Computed values

With r2SCAN+rVV10, we obtain for La3NbO4Br6 (space group P63/m) a theoretical energy gap of 2.66 eV. With r²SCAN, we obtain for Ac4N7 (space group P-1) a theoretical energy gap of 0.00 eV. Calculations on In32AsP31 (space group P-43m) with HSE yield a theoretical energy gap of 1.39 eV. With r²SCAN, we obtain for Sr3MoN4 (space group C2/c) a theoretical energy gap of 2.35 eV. With r²SCAN, we obtain for Nd5Ge3C (space group C2/m) (remark: 4f levels left out) a theoretical energy gap of 0.00 eV. With HSE, we obtain for AgCu3Al4Te8 (space group P1) a theoretical energy gap of 2.19 eV. With DD-RSH-CAM with spin-orbit coupling, we obtain for alpha-Ga2O3 (space group R-3c) a theoretical energy gap of 5.88 eV. Experimentally, Ga2O3 (R-3c) has a band gap of 5.1 eV (α, corundum). With an optimally tuned hybrid with spin-orbit coupling, we obtain for MgCd3S4 (space group P-43m) a theoretical energy gap of 3.35 eV. Calculations on B1 CaTe with evGW0 yield a theoretical energy gap of 3.26 eV. Measurements on it find an optical gap of 4.1 eV. Calculations on Al2BiSb (space group I-42d) with HSE yield a theoretical energy gap of 1.27 eV. With HSE, we obtain for 1T-TiS2 a theoretical energy gap of 0.62 eV. In experiments on it, the optical gap is 0.7 eV (C6 (CdI2 type), 298 K, near-stoichiometric, slightly Ti-rich). Calculations on Ca3SnTe4 (space group P4/mmm) with HSE yield a theoretical energy gap of 0.98 eV.